Calculated properties

[derived from a Pourbaix diagram (r2SCAN+U, with tabulated energies of ions and oxides)] ZnCo2O4 (space group Fd-3m): largest driving force per Co atom to decompose in water at pH 14 from 0.6 to 1.5 V = 0.00 eV